InAlPSb (R3m, #160), +2% biaxial strain in the (0001) plane / CHGNet 0.3.0 (machine-learned potential) (remark: doubtful: it relaxed to a cell whose proportions differ from the given one's by over 8%) / mean atomic volume: 27 Å³ per atom
YScGaN3 (Imm2, #44) / PET-OMat-S+D3(BJ) (machine-learned potential) / mean atomic volume: 12 Å³ per atom
AgInW2O8 (I-4) / PBE / mean atomic volume: 13 Å³ per atom [experiment: AgInW2O8 (P2/c): volume = 12.95 Å³/atom (diffraction)]
CdHg3S3Te (Pmm2, #25) / PBE / mean atomic volume: 24 Å³ per atom
rock-salt NdS / PBEsol+U / mean atomic volume: 23 Å³ per atom [experiment: volume = 23.33 Å³/atom (diffraction)]
Al2PAs (P3m1, #156) / GFN1-xTB (tight binding) / mean atomic volume: 21 Å³ per atom
WMoP2As2 (Cm, #8), +2% biaxial strain in the (100) plane / PET-OMAD-S (machine-learned potential) / mean atomic volume: 16 Å³ per atom
Pb2ZrHfO6 (Pmm2, #25) / MACE-MPA-0 (machine-learned potential) / mean atomic volume: 15 Å³ per atom
Sr2ZrPbO6 (P4/mmm) / PBE / mean atomic volume: 15 Å³ per atom
Sc2In3AlN6 (Pmm2, #25), at 4 GPa / PBEsol / mean atomic volume: 11 Å³ per atom
GeSi5N8 (Pm, #6), +1% uniaxial strain along [010] / PET-OMAD-S (machine-learned potential) / mean atomic volume: 11 Å³ per atom
Mn3Fe3SnGe (P-6m2, #187), at 5 GPa / PBEsol / mean atomic volume: 12 Å³ per atom
SbS (P63/mmc, #194) / SCAN / mean atomic volume: 23 Å³ per atom
AlTaO4 (P1) / r2SCAN / mean atomic volume: 12 Å³ per atom [experiment: AlTaO4 (C2/m): volume = 11.73 Å³/atom (diffraction)]
MgZnO2 (P3m1), -0.8% biaxial strain in the (0001) plane / rigid-ion Morse (force field) / mean atomic volume: 12 Å³ per atom
Ga3AlO6 (R3), +0.8% biaxial strain in the (0001) plane / r2SCAN+D4 / mean atomic volume: 9 Å³ per atom
Mg2ZnO3 (P-3m1), -0.5% uniaxial strain along [0001] / PBEsol+D3(BJ) / mean atomic volume: 9 Å³ per atom
HoRhNi2Ge2 (Cmmm, #65) / PBE / mean atomic volume: 16 Å³ per atom
Sc2Zr2O7 (Fd-3m, #227) / SevenNet-0 (machine-learned potential) / mean atomic volume: 12 Å³ per atom
LuPd2Si2 (I4/mmm, #139) / r2SCAN / mean atomic volume: 17 Å³ per atom
La2ScAlO6 (R-3, #148) / PBE / mean atomic volume: 12 Å³ per atom
Fe4Co (R-3m), -2.4% biaxial strain in the (0001) plane / PBEsol (remark: doubtful) / mean atomic volume: 9 Å³ per atom
beta-Ag2Te (P21/c, #14), -1.5% biaxial strain in the (001) plane / PBEsol / mean atomic volume: 22 Å³ per atom [experiment: unstrained Ag2Te (P21/c): volume = 22.56 Å³/atom (297 K, diffraction)]
TiSi2O6 (C222, #21), at 3 GPa / PBEsol / mean atomic volume: 15 Å³ per atom